In experiments on GaP0.5As0.5 (alloy, F-43m), the band gap is 2.05 eV.
Task: estimate the WC result for Ga2PAs [F-43m].
Answer: calculated band gap 0.98 eV

Q: What does SCAN give for Ag5CuSn2 [Pmm2] (+1.5% [100] uniaxial strain)?
A: The density of states N(E) averaged over approximately EF ± 0.2 eV is 0.241 states/eV per atom.

In experiments on CaSi2 (Cc type, tetragonal), the band gap is 0 eV (a metal, no gap).
Q: What does DFT-HSE06 give for calcium disilicide [P4132]?
A: The calculated band gap is 0.00 eV.

Experimentally, Ta2O5 (phase not stated) has a band gap of 4.0 eV (n-type).
Q: What does DFT (LDA) give for tantalum pentoxide [Cmmm]?
A: The calculated band gap is 2.10 eV.

Q: What does rVV10 give for W2Mo2Te5SSe2 [Cm] (biaxial ε∥ = +1.2%, (100) plane)?
A: The average volume per atom is 24.7 A^3/atom.

Task: estimate the DFT (LDA) result for CoAl2 [P-3m1] (spins ferromagnetic).
Answer: elastic tensor component C13 64.04 GPa, elastic tensor component C33 301.6 GPa, elastic tensor component C44 53.11 GPa, largest local magnetic moment (spin contribution) 0.250 Bohr magnetons, νH 0.289 and speed of sound (longitudinal, polycrystalline) 6.637 km/s

Experiment gives Ge (Fd-3m) a volume of 22.64 Å³/atom (298 K, diffraction).
Task: estimate the MACE-MPA-0 (machine-learned potential) result for germanium-II.
Answer: average volume per atom 19.6 A^3/atom

Task: estimate the SevenNet-0 (machine-learned potential) result for Mg2GeSiO6 [R3] (remark: without LO-TO splitting).
Answer: highest optical phonon frequency at Γ 726 1/cm